Formula; Space group; Case; Theory; Remark; Result; measured
MoNi2As3; P-6m2; -; r2SCAN; -; atomic volume 15 Å³/atom; -
tetragonal ScLaSi; #139; -; r2SCAN; -; atomic volume 26 Å³/atom; -
monoclinic PbPt4As4P2; #9; -; r2SCAN; -; atomic volume 19 Å³/atom; -
tetragonal SbOBr; #129; (001) surface plane; band alignment in G0W0 (on r2SCAN's bands); -; "G0W0 ionization potential 7.71 eV; E_vac − E_CBM (G0W0, most stable face) 5.04 eV"; -
Si: silicon with 1 Ni, 1 P and 2 H added, and 2 Si removed, structure b0587f; -; -; our DFT code (PBEsol); -; relative energy (starting structure = 0) 0.91 eV; -
monoclinic MgPbCl6; #5; -; HSE06; -; theoretical minimum direct band gap 2.82 eV; -
rhombohedral ZnCdSeS; #160; (11-20) surface plane; r2SCAN+rVV10; -; E_surf 0.6 J/m^2; -
tetragonal Fe2YB2; #139; (001) surface plane; RPBE; -; non-dissociative CO adsorption energy with the RPBE functional -1.50 eV; -
orthorhombic VKO3; #57; -; r2SCAN; -; "energy of the self-trapped electron level below the conduction band edge 1.68 eV; electron self-trapping energy 0.69 eV; V-centered electron polaron level depth 1.68 eV"; -
YScAu; Pnma; -; r2SCAN; -; formation energy -0.7 eV atom⁻¹; -
monoclinic Pb2BF7; #8; -; HSE06+D3; -; "theoretical minimum direct band gap 6.78 eV; calculated density 6.04 g/cc; energy relative to competing phases 11 meV per atom"; -
monoclinic Mn2CaO5; #12; -; r2SCAN+U; -; net magnetization 0.0 μB/atom; -
monoclinic VOF3; #9; compare: structure; PBEsol; -; "volume V from the PBE functional revised for solids (PBEsol) 20.31 Å³/atom; E_f (PBEsol) -2.652 eV atom⁻¹"; VOF3 (P21/c): volume = 13.02 Å³/atom (183 K, diffraction)
orthorhombic AlZr2Si; #38; helium in an interstitial position; r2SCAN; -; "binding energy E_b of one inserted He atom -2.64 eV; ΔV on adding one He atom 3.9 Å3; change in total magnetization of the cell upon insertion of one He atom 0.00 μB"; -
orthorhombic Ca3Si4; #74; -; r2SCAN; -; net magnetization 0.0 μB/atom; -
tetragonal LaPb2O3I; #129; -; HSE06+D3; -; atomic volume 21 Å³/atom; -
WS2:Ta (N_Ta = 10^20.67 cm⁻³, T_growth = 900 °C, anion share = 0.6); -; -; VASP (PBEsol); an upper limit; log₁₀ of the concentration of compensating charges in cm⁻³ 12; -
tetragonal Os2TbSi2; #139; -; r2SCAN; -; formation energy -0.8 eV atom⁻¹; -
rhombohedral MgYNaCl6; #146; -; r2SCAN+rVV10; -; net magnetization 0.0 μB/atom; -
AlGaP2/Si with an anion-terminated interface at +1.4% strain; -; -; HSE06 with PBE spin-orbit shift and PBE potential alignment; positive if it keeps its carrier in the second material; "ΔE_v 0.424 eV; conduction band edge offset 0.825 eV"; -
hexagonal Al4SiC4; -; -; r2SCAN; -; "calculated density 3.04 g/cc; energy relative to competing phases 149 meV per atom; E_coh 5.59 eV atom⁻¹"; density = 3.03 g/cm³ (hexagonal)
tetragonal NiLaSi; #129; -; r2SCAN; -; net magnetization 0.0 μB/atom; -
PbV2O6; C2/m; -; r2SCAN+U; -; formation energy -2.2 eV atom⁻¹; PbV2O6 (Pnma): formation enthalpy = -1842 kJ/mol (room-temperature solution calorimetry)
B2 YIn; Pm-3m; -; PBEsol; -; atomic volume 25 Å³/atom; volume = 27.65 Å³/atom (diffraction)
Ag on Pd(100), at 252 K and 0.01 ML/s; -; -; PBE; -; E_a for step descent 0.468 eV; -
trigonal Mg2CaSb2; #164; -; r2SCAN+rVV10; -; "calculated density 3.93 g/cc; energy relative to competing phases -102 meV per atom; E_coh 3.16 eV atom⁻¹"; density = 3.95 g/cm³ (Al2CaSi2 type, direct density measurement)
Ta2In2C; P-3m1; (0001) surface; r2SCAN; -; E_surf 0.4 J/m^2; -
hexagonal Al9Ir2Ba; #191; -; r2SCAN; -; "calculated density 5.45 g/cc; energy relative to competing phases -33 meV per atom; E_coh 4.68 eV atom⁻¹; Fermi-level density of states 0.13 per eV per atom"; -
cubic BePt; #221; (310) surface plane; PBE; -; E_surf 1.8 J/m^2; -
ZnTe, doped with 10^20.15 cm⁻³ N, grown at 1000 °C with anion share 0.2 and 10^−1 bar of hydrogen, annealed at 450 °C; -; -; VASP (PBEsol); -; "common logarithm of the number of holes per cubic centimeter 19.95; solid solubility as log10(atoms/cm³) 18.59; chemical-potential supersaturation 0.627 eV"; -
trigonal ThAgKCl6; #147; -; r2SCAN+rVV10; -; theoretical bandgap energy 3.6 eV; -
tetragonal KHF2; -; -; r2SCAN+rVV10; -; "calculated density 2.51 g/cc; energy relative to competing phases -47 meV per atom; E_coh 3.72 eV atom⁻¹"; density = 2.37 g/cm³ (tetragonal, 298 K)